- GaIn$_{3}$As$_{2}$Sb$_{2}$ (Amm2, No. 38), +1% (010) biaxial strain: revTPSS computed band gap 0.00 eV
- bismuth monotelluride (BiTe) (Fm$\bar{3}$m, No. 225): GGA-PBEsol atomic volume 32.6 Å^3/atom; vs observed: volume = 33.85 Å³/atom (diffraction)